{"formula": "rock-salt NaCl", "measured": "volume = 22.43 Å³/atom (diffraction)", "xc": "DFT-PBE", "cell volume per atom [A^3/atom]": 23.0}
{"formula": "ReMoTe4", "sg": "P-6m2", "xc": "SevenNet-l3i5 (machine-learned potential)", "remark": "doubtful: it includes the strain energy of another functional's geometry", "E_form [eV atom⁻¹]": -0.08}
{"formula": "ordered ZnSn0.5Ge0.5O3", "sg": "R3", "case": "biaxial ε_∥ = +3%, (10-10) plane", "xc": "rigid-ion Morse (force field)", "strain energy E_s [meV atom⁻¹]": 21.51, "mean in-plane stress σ_∥ (positive = tensile) [GPa]": 10.77}
{"formula": "Ga3As2Sb", "sg": "P3m1", "case": "biaxial ε_∥ = -2%, (0001) plane", "xc": "DFT-PBE", "lattice strain Δd/d_0 of the (0001) planes [%]": 0.899}
{"formula": "CdMnSe2", "sg": "C2/m", "case": "+0.5% biaxial strain in the (010) plane", "xc": "PET-OMat-S (machine-learned potential)", "strain energy E_s [meV atom⁻¹]": 0.323, "mean in-plane stress σ_∥ (positive = tensile) [GPa]": 0.457}
{"formula": "Co8PdMg3", "sg": "P-4m2", "xc": "revPBE", "remark": "doubtful: it includes the strain energy of another functional's geometry", "E_form [eV atom⁻¹]": 0.05}
{"formula": "ordered Mg0.25Zn0.75S", "sg": "P3m1", "xc": "DFT-PBE", "a [angstrom]": 3.892, "c [angstrom]": 12.75, "ρ [g/cc]": 3.461, "⟨d_NN⟩ [angstrom]": 2.369}
{"formula": "PbK2As2", "sg": "Ibam", "case": "keeping the K2GeAs2 lattice", "xc": "rev-vdW-DF2", "calculated min. direct gap [eV]": 0.418}
{"formula": "ordered In0.5Ga0.5P", "sg": "P3m1", "case": "+3% strain along [11-20], no Poisson relaxation", "measured": "unstrained In0.5Ga0.5P (alloy, F-43m): band gap = 1.98 eV", "xc": "GW (G0W0 from PBE)", "calculated band gap [eV]": 1.11}
{"formula": "MgCdSe2", "sg": "R-3m", "case": "on the lattice of MgZnSe2", "xc": "vdW-DF-cx", "calculated min. direct gap [eV]": 1.046}
{"formula": "PbSiGe2", "sg": "P1", "xc": "DFT (r2SCAN)", "N(E) within ~0.4 eV of E_F [states/eV per atom]": 0.084}
{"formula": "ordered In0.4Al0.6As0.8Sb0.2", "sg": "R3m", "case": "+1.6% [11-20] uniaxial strain", "xc": "MACE-MPA-0 (machine-learned potential)", "cell volume per atom [A^3/atom]": 27.0}